HgCdTe2 (P3_121), substitutional Sb on the Hg site (Sb_Hg), 1 of 9 replaced
functional: r2SCAN meta-GGA
unit-cell parameter a: 4.555 Å
lattice parameter c: 21.57 Å
mean distance between the dopant and its 2 nearest neighbours: 2.971 Å
change in average atomic volume: -0.760 %

GaSnTe (C2/m)
functional: rVV10
unit-cell parameter a: 7.595 Å
b-axis length: 4.398 Å
lattice parameter c: 12.38 Å
crystallographic density Dx: 5.184 g/cm3
mean distance to the closest neighbouring atom: 2.718 Å
average distance d_avg from Ga to the 4 nearest atoms: 2.767 Å

chalcopyrite SnZnP2, substitutional Zr on the Zn site (Zr_Zn), 1 of 10 replaced
functional: r2SCAN meta-GGA
unit-cell parameter a: 5.686 Å
lattice parameter c: 11.39 Å
mean distance between the dopant and its 4 nearest neighbours: 2.537 Å
change in average atomic volume: 1.817 %

Sn4TiS9Se (P1)
functional: rVV10
unit-cell parameter a: 3.704 Å
b-axis length: 6.920 Å
lattice parameter c: 14.21 Å

Zn2SeTe (R3m)
functional: HSE06 hybrid DFT
unit-cell parameter a: 4.194 Å
lattice parameter c: 20.53 Å

wolframite-type TaGaO4 (P2/c)
functional: DFT (PBEsol)
unit-cell parameter a: 4.598 Å
b-axis length: 5.575 Å
lattice parameter c: 4.966 Å
measured: a = 4.593, b = 5.569, c = 4.965 Å (298 K, synchrotron powder XRD, on the paper's own axes)

Mg5Ag4Cu (P4/mmm), Ni substituting for Ag (8-fold site), 1 in 16
functional: r2SCAN meta-GGA
unit-cell parameter a: 3.241 Å
lattice parameter c: 16.41 Å
mean distance between the dopant and its 8 nearest neighbours: 2.728 Å
change in average atomic volume: -1.276 %

GaCd2AgS4 (Pmn2_1), substitutional Pt on the Ag site (Pt_Ag), 1 of 4 replaced
functional: HSE06 hybrid DFT
unit-cell parameter a: 8.214 Å
b-axis length: 6.853 Å
lattice parameter c: 6.645 Å
mean distance between the dopant and its 4 nearest neighbours: 2.463 Å
change in average atomic volume: -1.266 %

GeSi6C (Amm2)
functional: r2SCAN meta-GGA
unit-cell parameter a: 3.668 Å
b-axis length: 7.403 Å
lattice parameter c: 10.43 Å

A15 PdV3, substitutional Ga on the Pd site (Ga_Pd), 25% Ga doping
functional: r2SCAN meta-GGA
unit-cell parameter a: 4.770 Å
mean distance between the dopant and its 12 nearest neighbours: 2.615 Å
change in average atomic volume: -0.725 %

Ag2CuSbS4 (I-42m), As substituting for S, 1 in 16
functional: r2SCAN meta-GGA
unit-cell parameter a: 5.448 Å
lattice parameter c: 12.11 Å
mean distance between the dopant and its 4 nearest neighbours: 2.498 Å
change in average atomic volume: 0.358 %

GaSc4YN6 (P2/m), substitutional C on the N site (C_N) (site 4 of 4), 1 of 12 replaced
functional: r2SCAN meta-GGA
unit-cell parameter a: 5.586 Å
b-axis length: 3.215 Å
lattice parameter c: 7.944 Å
mean distance between the dopant and its 6 nearest neighbours: 2.288 Å
change in average atomic volume: 1.225 %

GaIn3PSb3 (R3m)
functional: r2SCAN meta-GGA
unit-cell parameter a: 4.447 Å
lattice parameter c: 43.70 Å

auricupride (Cu3Au), substitutional Mg on the Cu site (Mg_Cu), 4.17% Mg doping
functional: r2SCAN meta-GGA
unit-cell parameter a: 3.752 Å
mean distance between the dopant and its 12 nearest neighbours: 2.697 Å
change in average atomic volume: 1.475 %

Sc4InSnC2 (P-6m2)
functional: r2SCAN meta-GGA
unit-cell parameter a: 3.361 Å
lattice parameter c: 15.02 Å

hexagonal GaYO3 (P6_3cm), substitutional Fe on the Ga site (Fe_Ga), 1 of 6 replaced
functional: DFT (PBEsol)
unit-cell parameter a: 6.042 Å
lattice parameter c: 11.60 Å
mean distance between the dopant and its 5 nearest neighbours: 1.989 Å
change in average atomic volume: 0.183 %

IrTaGe (F-43m), substitutional Ru on the Ir site (Ru_Ir), 1 of 8 replaced
functional: r2SCAN meta-GGA
unit-cell parameter a: 5.980 Å
mean distance between the dopant and its 8 nearest neighbours: 2.566 Å
change in average atomic volume: -0.167 %

InGaP2 (P1), Fe substituting for Ga (site 1 of 2), 1 in 8
functional: r2SCAN meta-GGA
unit-cell parameter a: 4.005 Å
b-axis length: 6.931 Å
lattice parameter c: 6.963 Å
mean distance between the dopant and its 4 nearest neighbours: 2.353 Å
change in average atomic volume: -0.084 %

L12 Ru3Nb, substitutional La on the Nb site (La_Nb), 1 of 8 replaced
functional: r2SCAN meta-GGA
unit-cell parameter a: 3.901 Å
mean distance between the dopant and its 12 nearest neighbours: 2.883 Å
change in average atomic volume: 2.321 %

Cu2SiSe4 (I-42m), S substituting for Se, 1 in 20
functional: r2SCAN meta-GGA
unit-cell parameter a: 5.427 Å
lattice parameter c: 10.42 Å
mean distance between the dopant and its 3 nearest neighbours: 2.208 Å
change in average atomic volume: -0.752 %

BaMgSnAs2 (Cc)
functional: DFT (PBEsol)
unit-cell parameter a: 4.541 Å
b-axis length: 16.91 Å
lattice parameter c: 7.129 Å

ScInN2 (Pmma)
functional: r2SCAN meta-GGA
unit-cell parameter a: 6.459 Å
b-axis length: 3.249 Å
lattice parameter c: 9.156 Å

Cr3Se4 (P-1)
functional: DFT (PBEsol)
unit-cell parameter a: 3.480 Å
b-axis length: 6.258 Å
lattice parameter c: 6.652 Å

Pt4NiAg (P4/mmm)
functional: DFT (PBEsol)
unit-cell parameter a: 2.738 Å
lattice parameter c: 11.61 Å
crystallographic density Dx: 18.06 g/cm3
mean distance to the closest neighbouring atom: 2.660 Å
shortest interatomic distance: 2.582 Å

GaInSSe (R3m), substitutional Ge on the Ga site (Ge_Ga) (next to 1 In and 3 Se), 1 of 8 replaced
functional: r2SCAN+D3(BJ)
unit-cell parameter a: 3.816 Å
lattice parameter c: 48.62 Å
mean distance between the dopant and its 4 nearest neighbours: 2.579 Å
change in average atomic volume: 0.840 %

Ga2NiBa (P2_1/m)
functional: r2SCAN meta-GGA
remark: doubtful: the k-mesh, or the interpolation on it, may be too coarse
unit-cell parameter a: 4.087 Å

SnCdRb2Cl6 (R-3), substitutional Ba on the Rb site (Ba_Rb), 1 of 8 replaced
functional: r2SCAN meta-GGA
unit-cell parameter a: 7.671 Å
lattice parameter c: 18.11 Å
mean distance between the dopant and its 9 nearest neighbours: 3.355 Å
change in average atomic volume: 1.111 %

TiGeO4 (Pmmm), substitutional Hf on the Ti site (Hf_Ti) (site 1 of 2), 1 of 8 replaced
functional: r2SCAN meta-GGA
unit-cell parameter a: 2.920 Å
b-axis length: 6.414 Å
lattice parameter c: 6.427 Å
mean distance between the dopant and its 6 nearest neighbours: 2.037 Å
change in average atomic volume: 1.434 %

Pd8Co (I4/mmm)
functional: r2SCAN meta-GGA
unit-cell parameter a: 8.243 Å
lattice parameter c: 3.879 Å

CsCl-type InRh, substitutional Ga on the In site (Ga_In), 1 of 16 replaced
functional: r2SCAN meta-GGA
unit-cell parameter a: 3.193 Å
mean distance between the dopant and its 8 nearest neighbours: 2.690 Å
change in average atomic volume: -1.036 %

Sn2Li2Se3 (P-1), substitutional Pb on the Sn site (Pb_Sn), 1 of 10 replaced
functional: r2SCAN meta-GGA
remark: doubtful: the cells may differ in a second way, such as a distortion that only some of them made, so their differences needn't come from the stated change
unit-cell parameter a: 4.349 Å
b-axis length: 6.737 Å
lattice parameter c: 7.105 Å
change in average atomic volume: 1.312 %

MoLaRa2O6 (I4/mmm), substitutional N on the O site (N_O), 1 of 18 replaced
functional: r2SCAN meta-GGA
unit-cell parameter a: 6.169 Å
lattice parameter c: 8.680 Å
average distance from the dopant site to its nearest neighbor: 1.759 Å
change in average atomic volume: 0.575 %